r2SCAN gives Sr3Al3Ge2 (space group Cmcm) a cell volume per atom of 27.3 Å^3/atom.
r2SCAN+U gives LiV4O10 (space group P1) a cell volume per atom of 14.0 Å^3/atom.
r2SCAN predicts that KSn2 (space group P6_3/mmc) has a cell volume per atom of 31.1 Å^3/atom.
In the lab, C18H16IS8 (P-1) shows a volume of 12.78 Å³/atom (293 K, diffraction). r2SCAN+rVV10 gives C18H16IS8 (space group P-1) a cell volume per atom of 12.2 Å^3/atom.
r2SCAN predicts that PtAg6 (space group R-3m) has a cell volume per atom of 17.0 Å^3/atom.
r2SCAN+rVV10 predicts that C13H9Cl2N5OS2 (space group P-1) has a cell volume per atom of 11.8 Å^3/atom.
r2SCAN gives Sc3IrGa3Ge2 (space group P-62m) a cell volume per atom of 17.3 Å^3/atom.
r2SCAN+rVV10 gives C32H20Cu2Mo4N4O17 (space group P-1) a cell volume per atom of 10.5 Å^3/atom.
r2SCAN predicts that Fe3Pt13 (space group Amm2) has a cell volume per atom of 14.9 Å^3/atom.
r2SCAN gives SrCa (space group P4/mmm) a cell volume per atom of 49.6 Å^3/atom.
r2SCAN gives Li4ScIn3Si8O24 (space group P2) a cell volume per atom of 11.2 Å^3/atom.
r2SCAN+rVV10 gives Cs6AuH2Br3 (space group C2/m) a cell volume per atom of 41.9 Å^3/atom.
As measured, BiCdS2Cl (Pnma) has a volume of 23.76 Å³/atom (293 K, diffraction). r2SCAN gives BiCdS2Cl (space group Pnma) a cell volume per atom of 24.2 Å^3/atom.
r2SCAN predicts that Pd8Al2B (space group C2/m) has a cell volume per atom of 14.1 Å^3/atom.
r2SCAN predicts that CaIn3Sn (space group Cmcm) has a cell volume per atom of 27.2 Å^3/atom.
r2SCAN gives TiV3Al2 (space group P4/nmm) a cell volume per atom of 15.1 Å^3/atom.
r2SCAN predicts that Sc4GeBiSe2 (space group P2/m) has a cell volume per atom of 22.3 Å^3/atom.
r2SCAN+rVV10 gives Rb2K3BaBr6 (space group C2/m) a cell volume per atom of 37.2 Å^3/atom.
r2SCAN gives ZrRhSn (space group P-62c) a cell volume per atom of 19.0 Å^3/atom.
When EuVO2(SeO3)2 (P21/m) is measured, the volume is 13.44 Å³/atom (293 K, diffraction). r2SCAN gives EuVO2(SeO3)2 (space group P-1) a cell volume per atom of 13.5 Å^3/atom.
r2SCAN gives Rh7Ga (space group Fm-3m) a cell volume per atom of 13.7 Å^3/atom.
r2SCAN+rVV10 gives CsNa2Te2 (space group P21/m) a cell volume per atom of 37.0 Å^3/atom.
r2SCAN+rVV10 gives CaCuScTe3 (space group Pnma) a cell volume per atom of 26.2 Å^3/atom.
r2SCAN predicts that Ca2Au5Si (space group I4mm) has a cell volume per atom of 23.2 Å^3/atom.